Calculated properties

Pt6Ni2Al, (001) thin film, ca. 8 Å thick, in the ordered crystal's own setting, outermost Pt sites occupied by Pd
functional: DFT (LDA)
calculated band gap: 0.00 eV

AgCu7 (space group No. 65), Au_Ag defect, substituted fraction x = 1/4
functional: r²SCAN+D3(BJ)-ATM
remark: doubtful: it includes the strain energy of another functional's geometry
substitutional energy: -0.54 eV

Ca2ScOsO6 (space group No. 14), Y_Sc defect, substituted fraction x = 1/4
functional: hybrid DFT (HSE06)
remark: not the ground state
calculated largest gap near EF: 1.799 eV
calculated E_gap (HOMO-LUMO): 1.799 eV
total spin magnetic moment of the cell: 12 μ_B
largest local magnetic moment (spin contribution): 1.672 μ_B

ScCuZrSe4 (space group Imma), neutral Se vacancy (next to 1 Cu, 1 Sc and 2 Zr), 28-atom cell, from the pure elements
functional: hybrid DFT (HSE06)
remark: doubtful: it includes the strain energy of another functional's geometry
formation enthalpy: 3.85 eV

Sr2ZnPAs (1 0 0) (space group No. 36), 4.2 Å thick layer
functional: GAM
E_vac − E_CBM: 2.66 eV

Sr2Hf3S8 (space group C2/m), F substituting for S (site 1 of 3), 1 in 16
functional: DFT (r2SCAN)
substitutional energy: -1.20 eV

ZnSn2Bi (11-20) (space group No. 160), 4.4 Å thick layer
functional: TASK
remark: doubtful
near-Fermi-level density of states (DOS, window half-width ≈ 0.2 eV): 0.147 states/eV per atom

Hg2ZnSeTe2 (0 1 0) (space group No. 8), 4.4 Å thick layer
functional: PBEsol+D3
E_vac − E_CBM: 3.37 eV

IrRh2Ni2Al5 (space group R3m)
functional: HSE12s
calculated band gap: 0.00 eV

RuPd3Si2Ge2 (space group No. 6)
functional: hybrid DFT (HSE06)
near-Fermi-level density of states (DOS, window half-width ≈ 0.4 eV): 0.203 states/eV per atom

ordered Ge0.5Si6.5C (space group No. 8), V_Si^{0} defect (site 4 of 10), 32-atom supercell
functional: SG4
remark: doubtful: a label or description may not fit the structure that was computed
near-Fermi-level density of states (DOS, window half-width ≈ 0.4 eV): 0.164 states/eV per atom

Ti4PdS8 (space group No. 119)
functional: DFT (PBEsol)
E_f: -1.26 eV/atom

ordered Hf0.2Ti0.8C (space group No. 166)
functional: DFT (PBEsol)
near-Fermi-level density of states (DOS, window half-width ≈ 0.4 eV): 0.163 states/eV per atom

La2Rh3AlSi4 (space group No. 115), V_Rh^{0} defect (5-fold site), pure-element reservoirs, 30-atom supercell
functional: rev-vdW-DF2
remark: doubtful: it includes the strain energy of another functional's geometry
formation enthalpy: 2.24 eV

ordered SnSSe0.75Te0.25 (space group No. 6), V_S^{0} defect (site 3 of 4), pure-element reservoirs, 24-atom supercell
functional: r²SCAN+D3(BJ)
formation enthalpy: 1.68 eV

CeSbTe, (001) thin film, around 9 Å in thickness
functional: DFT (r2SCAN)
calculated band gap: 0.00 eV

AuAlClBr3 (space group No. 1)
functional: rVV10
wavenumber of the lowest-lying optical phonon at the Brillouin zone centre (negative if imaginary): 38.08 cm^-1

MgYIr4 (space group No. 216), Pt_Ir defect, Pt doping level: 3.12%
functional: DFT (r2SCAN)
near-Fermi-level density of states (DOS, window half-width ≈ 0.4 eV): 0.758 states/eV per atom

Hf2Ge (space group No. 140), Re_Hf defect, substituted fraction x = 1/16
functional: DFT (PBEsol)
near-Fermi-level density of states (DOS, window half-width ≈ 0.4 eV): 0.441 states/eV per atom

InGaS3 (space group P61), Hf substituting for In, 1 in 6
functional: TASK
calculated largest gap near EF: 2.473 eV
calculated E_gap (HOMO-LUMO): 0.705 eV
expt.: undoped InGaS3 (P61): band gap 2.73 eV (imaging spectroscopic ellipsometry)

CoRh4 (space group No. 87)
functional: hybrid DFT (HSE06)
calculated band gap: 0.00 eV

Si3C (space group Cmcm), (001) surface, 8.3 Å film
functional: DFT (PBEsol)
near-Fermi-level density of states (DOS, window half-width ≈ 0.2 eV): 0.438 states/eV per atom

ZrTi2Al5 (space group C2/m)
functional: mBEEF
near-Fermi-level density of states (DOS, window half-width ≈ 0.4 eV): 0.473 states/eV per atom

CaYPd6 (space group No. 187), Ca_i^{0} defect, 24-atom supercell
functional: DFT (r2SCAN)
maximum host-atom displacement: 2.497 angstrom

In3GaSe3S (space group Pm), sheet, 1 layer
functional: rVV10
me*: 0.18 m₀

LaAgCuGe2 (space group No. 119), V_La^{0} defect, 25-atom supercell
functional: HISS
near-Fermi-level density of states (DOS, window half-width ≈ 0.4 eV): 0.259 states/eV per atom

YZr2Zn9 (space group No. 12), Ta_Zr defect, substituted fraction x = 1/6
functional: DFT (PBEsol)
near-Fermi-level density of states (DOS, window half-width ≈ 0.4 eV): 0.646 states/eV per atom

Zr4CuGa (space group No. 124)
functional: MACE-MPA-0 (machine-learned potential)
wavenumber of the lowest-lying optical phonon at the Brillouin zone centre (negative if imaginary): 68.21 cm^-1

Cu2SiS3, (010) film, about 11 Å thick (on the ordered crystal's own axes), with O for the outermost S
functional: HSEsol
calculated minimum direct band gap: 1.385 eV

Ca4Pd2N (space group No. 139), V_N^{0} defect, 35-atom supercell
functional: DFT (r2SCAN)
near-Fermi-level density of states (DOS, window half-width ≈ 0.4 eV): 0.450 states/eV per atom

MgMoSe4 (space group No. 13)
functional: hybrid DFT (HSE06)
remark: doubtful: it includes the strain energy of another functional's geometry
E_f: -0.46 eV/atom

SrMg2PtIn (space group I4mm), neutral Sr vacancy, 25-atom cell, from the pure elements
functional: WC
remark: doubtful: it includes the strain energy of another functional's geometry
formation enthalpy: 2.60 eV